DFT results

The (100) face of Ge2Nb3 (P4/mbm) (13.6 Å thick layer) was studied in HSE03, where its computed bandgap equals 0.00 eV. Within MS-B86bl, GeNb2 (I4/mcm) is found to have a density of electronic states g(E) within roughly 0.4 eV on either side of the Fermi level of 0.700 states/eV per atom. Within GGA-PBEsol, CaPtSi (P21/c) is found to have an atomic volume of 19.2 Å³ per atom. Within GGA-PBEsol, the (001) face of TiV3 (Cmcm) (10.5 Å thick layer) is found to have an E_vac − EF of 4.60 eV. Within DFT-LDA, pyrite IrO2 is found to have a density of electronic states g(E) within roughly 0.4 eV on either side of the Fermi level of 0.614 states/eV per atom. Within HSE06 hybrid DFT, the (11-20) face of CdGa4SSb4 (R3m) (6.4 Å thick layer) is found to have an E_vac − E_CBM of 4.26 eV. Within GGA-PBEsol, the (101) face of MgN2Ta (I41/amd) (11.5 Å thick layer) is found to have a computed bandgap of 0.00 eV. A Rh-for-Mg substitution (Rh_Mg) in wolframite-type MgO4W (1 of 4 replaced) was studied in PBE0 (remark: doubtful: the run may have ended in a false, metastable or unconverged electronic or spin state), where its computed largest spacing between adjacent energy levels near the Fermi level equals 1.189 eV, its computed HOMO-LUMO gap equals 0.000 eV and its maximum spin magnetic moment on a single atom equals 0.677 μ_B. Experimentally, MgO4W (P2/c) has an optical gap of 4.17 eV (at an unstated temperature, by ultraviolet–visible spectroscopy, on a sample made by solid-state reaction). Within r2SCAN+rVV10, a Pb-for-Mg substitution (Pb_Mg) in Mg2Rh2Sr (I4/mmm) (1 of 10 replaced) is found to have a density of electronic states g(E) within roughly 0.4 eV on either side of the Fermi level of 0.386 states/eV per atom. The (100) face of Sb3Sc2Y (I4/mmm) (4.2 Å thick layer) was studied in HSE06 hybrid DFT (remark: doubtful: it includes the strain energy of another functional's geometry), where its surface energy per unit area equals 0.89 J/m2. Within GGA-PBEsol, neutral antisite Nb on the Cr sublattice (Nb_Cr) in Ba3Cr2NbO9 (P-3m1) (30 atoms/cell) is found to have a density of electronic states g(E) within roughly 0.4 eV on either side of the Fermi level of 0.117 states/eV per atom, a spin polarization around the Fermi energy of -19.50 %, a net spin magnetic moment per cell of 2.999 μ_B and a maximum spin magnetic moment on a single atom of 2.261 μ_B. Within DFT-LDA, a Nb-for-Ta substitution (Nb_Ta) (site 1 of 2) in C2InPTa4 (P-6m2) (1 of 16 replaced) is found to have a density of electronic states g(E) within roughly 0.4 eV on either side of the Fermi level of 0.374 states/eV per atom. A neutral Cu vacancy (Vac_Cu) in CuV3 (Pm-3n) (32 atoms/cell) was studied in GGA-PBEsol, where its avg. 1NN radial relaxation around the defect (+ outward, − inward) equals -0.038 Å and its largest atomic shift in the host crystal equals 0.038 Å. Within DFT-LDA, a neutral Si-on-Sc antisite in Sc3Si5 (P31m) (24-atom cell) (remark: doubtful: the average over energy may be far from the value at the Fermi level itself, and can even change the other way) is found to have a density of electronic states g(E) within roughly 0.4 eV on either side of the Fermi level of 0.367 states/eV per atom. Within SOGGA, a Zr-for-La substitution (Zr_La) in GaLaMgPd2 (I-4m2) (1 of 5 replaced) (remark: doubtful: it includes the strain energy of another functional's geometry) is found to have an energy of substitution of 1.02 eV. Within GGA-PBEsol, Hg2SSeTe2Zn2 (Pmm2) is found to have an atomic volume of 27.3 Å³ per atom.